formula, space group, system, method, remark, result, lab value
MgSiB4, P6/mmm, -, LDA, -, density of states N(E) averaged over approximately EF ± 0.2 eV 0.157 states/eV per atom, -
TaNb2VO10, Cm, at 8 GPa, PBEsol, -, mean atomic volume 12 Å^3/atom, -
Cd2TaN3, C2/m, +2.4% uniaxial strain along [100], HSE06, -, unit-cell edge length a 5.757 Å; lattice parameter b 9.665 Å; unit cell dimension c 5.837 Å; D_calc 9.812 g/cm3; mean nearest-neighbour (NN) spacing 2.172 Å; shortest N–X distance (X in the first shell) 2.071 Å, -
Cs3RbO2, P-4m2, -, HSE06, -, mean atomic volume 30 Å^3/atom, -
Zn4SeSTe2, I-4, -, SevenNet-l3i5 (machine-learned potential), -, lowest Γ-point phonon frequency excluding acoustic modes (imaginary reported as negative) 57.99 cm⁻¹, -
Mo4Au3O12, Im-3, -2% biaxial strain in the (001) plane, PBEsol, -, mean atomic volume 11 Å^3/atom, -
SiO2, P21/c, -, r2SCAN, -, mean distance between the oxygen site and the 2 closest atoms 1.689 Å, -
MnAuNiAl, Pmmm, -, LDA, not the ground state, lowest Γ-point phonon frequency excluding acoustic modes (imaginary reported as negative) 76.59 cm⁻¹, -
MoMnNi2, I4/mmm, -, PBEsol, -, magnetic moment 0.5 μ_B/atom, -
CuGaSi2O6, R3, at 5 GPa, r2SCAN, -, theoretical Eg (direct) 1.174 eV, -
Si5Se6, C2/m, -, r2SCAN, -, density of states N(E) averaged over approximately EF ± 0.4 eV 0.324 states/eV per atom, -
TiMo3N4, P2/m, -, PET-MAD-S 1.6 (machine-learned potential), -, mean atomic volume 10 Å^3/atom, -
HgMg2S2Te, P3m1, +0.5% uniaxial strain along [0001], r2SCAN, -, average transverse strain -0.146 %, -
C16H24Br4CuN2, C2, on the lattice of C16H24Cl4CuN2, optB86b-vdW+U, -, maximum local spin moment 0.453 Bohr magnetons, -
BaCdBiF, P4/nmm, -, PET-MAD-S 1.6 (machine-learned potential), -, mean atomic volume 27 Å^3/atom, -
LuZnGe, P63/mmc, on the lattice of LaZnGe, r2SCAN, -, theoretical Eg 0.0 eV, -
Ti2FeIrCo2Al2, P-4m2, -, r2SCAN, doubtful; without LO-TO splitting, highest-frequency Γ mode without LO–TO splitting 402 cm⁻¹, -
NaTiS2, P-3m1, at 15 GPa, LDA, -, density of states N(E) averaged over approximately EF ± 0.2 eV 0.468 states/eV per atom; average band velocity magnitude at EF 3.962 10⁵ m/s, -
BaPdP2, Cmcm, -, WC, -, density of states N(E) averaged over approximately EF ± 0.2 eV 0.354 states/eV per atom, -
Y4AuZn, P4/mmm, -, OFR2, -, density of states N(E) averaged over approximately EF ± 0.2 eV 1.442 states/eV per atom, -
MgCd2Zn3Te6, Pmm2, -, PET-OMat-S (machine-learned potential), -, isotropic shear modulus μ (Hill approximation) 16.87 GPa; Hill-averaged Young's modulus 44.13 GPa; νH 0.308; longitudinal acoustic velocity (polycrystalline average) 3.436 km s⁻¹; polycrystalline shear wave velocity 1.810 km s⁻¹; elastic Debye temperature θD 188.7 K, -
ScIn3AlN5, Imm2, +3% biaxial strain in the (001) plane, MACE-MPA-0 (machine-learned potential), -, "E_strain 9.162 meV per atom; average in-plane normal stress (+ tensile, − compressive) 3.247 GPa", -
Fe3Ni4, R3, -, PBEsol+DMFT, -, largest paramagnetic-state d-shell local moment at long times 2.136 Bohr magnetons; largest instantaneous d-electron local moment 2.541 Bohr magnetons, -
Hf4Nb3C6, R-3m, -, PET-OMAD-S (machine-learned potential), without LO-TO splitting, highest-frequency Γ mode without LO–TO splitting 701 cm⁻¹, -
Ga3PAsSb, P3m1, +2% uniaxial strain along [0001], PET-MAD-S 1.6 (machine-learned potential), -, mean atomic volume 24 Å^3/atom, -
WMo2Se6, P-6m2, +3% biaxial strain in the (0001) plane, LDA, -, theoretical Eg 0.6 eV, -
Hf2ZrVO8, P-42m, -, PBEsol, -, heat of formation -3.2 eV/atom, -
PdF2-type NiF2, Pa-3, spins parallel, PBEsol, -, mean atomic volume 10 Å^3/atom, NiF2 (P42/mnm): volume 11.11 Å³/atom (diffraction)
SrGeS2O8, R-3m, -, MACE-MPA-0 (machine-learned potential), without LO-TO splitting, highest-frequency Γ mode without LO–TO splitting 1116 cm⁻¹, -
C46H26Br6N8O12, P-1, at 3 GPa, SevenNet-l3i5+D3(BJ) (machine-learned potential), -, mean atomic volume 10 Å^3/atom, -
Fe2Pt3Pd7, C2/m, +5.4% shear strain between [010] and [100], LDA, -, density of states N(E) averaged over approximately EF ± 0.4 eV 1.130 states/eV per atom; spin polarization around the Fermi energy -23.06 %; maximum local spin moment 3.133 Bohr magnetons, -
Ni2Fe2Co2Pd, Cm, R3m order with 0% unlike pairs, HSEsol, "doubtful: the cells may be in different spin or electronic states, so their differences needn't come from the stated change", magnetic moment 1.7 μ_B/atom, -